With DFT-PBEsol, we obtain for rock-salt SnS a cell volume per atom of 23.7 Å3/atom. In experiments on it, the volume is 24.39 Å³/atom (diffraction).